Ni4GeSi3 in Pm; MACE-MPA-0 (machine-learned potential) (remark: without LO-TO splitting); maximum zone-center phonon frequency (no LO-TO splitting): 360 cm-1
CuPt-ordered In0.5Ga0.5Sb in R3m, -2.4% biaxial strain in the (0001) plane; PBE (remark: without LO-TO splitting); maximum zone-center phonon frequency (no LO-TO splitting): 201 cm-1
La2VAlO6 in P4/mmm; SevenNet-0 (machine-learned potential) (remark: without LO-TO splitting); maximum zone-center phonon frequency (no LO-TO splitting): 662 cm-1
LaIr3Ge2 in P6/mmm, +1.5% uniaxial strain along [1-100]; PBEsol (remark: without LO-TO splitting); maximum zone-center phonon frequency (no LO-TO splitting): 271 cm-1
Ge3S2Se in I4/mmm; PBEsol (remark: without LO-TO splitting); maximum zone-center phonon frequency (no LO-TO splitting): 195 cm-1
WSSe, sheet, -1.5% biaxial strain in its plane; Stillinger-Weber (force field) (remark: without LO-TO splitting); maximum zone-center phonon frequency (no LO-TO splitting): 482 cm-1
AsPSeTe2 in R3m; LDA (remark: without LO-TO splitting); maximum zone-center phonon frequency (no LO-TO splitting): 302 cm-1
ZrMoCN in R3m; SevenNet-0 (machine-learned potential) (remark: without LO-TO splitting); maximum zone-center phonon frequency (no LO-TO splitting): 536 cm-1
In4AsN3 in P-43m; PBEsol (remark: without LO-TO splitting); maximum zone-center phonon frequency (no LO-TO splitting): 465 cm-1
Lu2GaScSe6 in P-6m2; MACE-MPA-0 (machine-learned potential) (remark: without LO-TO splitting); maximum zone-center phonon frequency (no LO-TO splitting): 269 cm-1
Na3Cu5O4 in Cm; MACE-MPA-0 (machine-learned potential) (remark: without LO-TO splitting); maximum zone-center phonon frequency (no LO-TO splitting): 629 cm-1
LiGdOS in P4/nmm; MACE-MPA-0 (machine-learned potential) (remark: without LO-TO splitting); maximum zone-center phonon frequency (no LO-TO splitting): 545 cm-1
V2N in P-3m1; LDA (remark: without LO-TO splitting); maximum zone-center phonon frequency (no LO-TO splitting): 653 cm-1
LaHgAl3 in I4mm; PBE (remark: without LO-TO splitting); maximum zone-center phonon frequency (no LO-TO splitting): 330 cm-1
NbP in I41md, at 2.5 GPa; optB88-vdW (remark: without LO-TO splitting); maximum zone-center phonon frequency (no LO-TO splitting): 390 cm-1 [measured: NbP (I41md) at ambient pressure: highest zone-centre phonon = 391 cm⁻¹ (single crystal, Raman at room temperature)]
tetragonal PbTiO3 in P4mm, -1.5% biaxial strain in the (100) plane; PBEsol (remark: without LO-TO splitting); maximum zone-center phonon frequency (no LO-TO splitting): 643 cm-1 [measured: unstrained PbTiO3 (tetragonal perovskite, P4mm): highest zone-centre phonon = 626.8 cm⁻¹ (ceramic, 300 K, unpolarised Raman)]
NbCoPb in F-43m, +1.5% biaxial strain in the (110) plane; PBE (remark: without LO-TO splitting); maximum zone-center phonon frequency (no LO-TO splitting): 218 cm-1
ordered RbCl0.8I0.2 in P4/mmm, at 1.5 GPa; PBE (remark: without LO-TO splitting); maximum zone-center phonon frequency (no LO-TO splitting): 176 cm-1
ZnWO3 in R-3c; MACE-MPA-0 (machine-learned potential) (remark: doubtful: it relaxed to a cell whose proportions differ from the given one's by over 8%; without LO-TO splitting); maximum zone-center phonon frequency (no LO-TO splitting): 499 cm-1
In2Al2As3Bi in Pm; PET-MAD-S 1.6 (machine-learned potential) (remark: without LO-TO splitting); maximum zone-center phonon frequency (no LO-TO splitting): 349 cm-1
lonsdaleite Ge; PBEsol (remark: without LO-TO splitting); maximum zone-center phonon frequency (no LO-TO splitting): 291 cm-1 [measured: highest zone-centre phonon = 299 cm⁻¹ (4-layer polytype, powder, Raman)]
PdNiSn8 in C222; MACE-MPA-0 (machine-learned potential) (remark: without LO-TO splitting); maximum zone-center phonon frequency (no LO-TO splitting): 160 cm-1
wurtzite BeO in P63mc, +2.4% biaxial strain in the (10-10) plane; PBEsol (remark: without LO-TO splitting); maximum zone-center phonon frequency (no LO-TO splitting): 848 cm-1 [measured: unstrained BeO (bromellite, P63mc): highest zone-centre phonon = 1097 cm⁻¹ (Raman)]
ordered Mg0.5Cd0.5Te in P-4m2, -2.4% uniaxial strain along [001], other dimensions held; PBEsol (remark: doubtful: the differences between the cells may be largely numerical noise or rounding; without LO-TO splitting); maximum zone-center phonon frequency (no LO-TO splitting): 266 cm-1